Calculated properties

- Mo3TeS8 (#166): r²SCAN+rVV10 heat of formation -0.5 eV/atom
- potassium cadmium mercury antimonide (K2CdHgSb2) (#187): DFT (r2SCAN) density 5.071 g/cm^3, average nearest-neighbour interatomic distance 3.122 Å, lattice parameter a 4.835 Å, c-axis lattice parameter 10.26 Å, mean K-site bond distance (CN = 12) 3.792 Å
- ZrSe2 (R-3m): DFT (LDA) computed band-gap energy 0.2 eV [expt.: ZrSe2 (P-3m1): band gap = 1.18 eV]
- GeSi3 (#12): hybrid DFT (HSE06) computed band-gap energy 1.1 eV
- Hf2Nb2CN3 (#47): PET-MAD-S 1.6 (machine-learned potential) G_Hill 121.2 GPa, VRH-averaged elastic modulus E 310.9 GPa, VRH Poisson's ratio 0.282, longitudinal sound velocity vl (polycrystalline) 6.069 km/s, transverse sound velocity vt of the polycrystalline aggregate 3.344 km/s, θD from elastic constants 492.6 K
- Ba2InPO6 (#225), ε_biax = +1.5% in the (001) plane: TASK computed Eg^dir 1.933 eV
- barium cadmium bismuth hydride (BaCdBiH) (#156): DFT (r2SCAN) harmonic average of the effective mass of holes over crystal directions 0.122 m0
- HfZrNi4B4 (Cmmm): DFT (PBEsol) lowest zone-center optical phonon frequency (negative if imaginary) 147.1 cm^-1
- K2TeO4 (#121): DFT (PBEsol) heat of formation -1.4 eV/atom
- NbPd6Zn intermetallic (#123): DFT (r2SCAN) computed band-gap energy 0.0 eV
- PbGe3 (C2/m): r²SCAN+SOC (remark: doubtful: it includes the strain energy of another functional's geometry) heat of formation 0.2 eV/atom
- ScBiSe3 (P21/m): DFT (PBEsol) (remark: doubtful) static dielectric constant 32
- TiAu intermetallic (#123): DFT (r2SCAN) electronic density of states near the Fermi level (within about 0.2 eV) 1.179 states/eV per atom, average electron speed at the Fermi level 4.431 10⁵ m/s, ħω_p (directional average) 6.631 eV, Drude ħω_p (ab-plane component) 6.975 eV, ħω_p,c 5.882 eV, direction-averaged ρλ 5.746 10⁻¹⁶ Ω m²
- ZrTi3N2S2 (#156): revTPSS electronic density of states near the Fermi level (within about 0.2 eV) 0.427 states/eV per atom
- platinum iridium silicide (Pt5IrSi3) (#38): hybrid DFT (HSE06) computed band-gap energy 0.0 eV
- ZnSc4P4S (R3m): MACE-MPA-0 (machine-learned potential) single-crystal elastic constant C11 79.74 GPa, single-crystal elastic constant C12 59.85 GPa, single-crystal elastic constant C13 49.95 GPa, single-crystal elastic constant C33 104.2 GPa, single-crystal elastic constant C44 4.96 GPa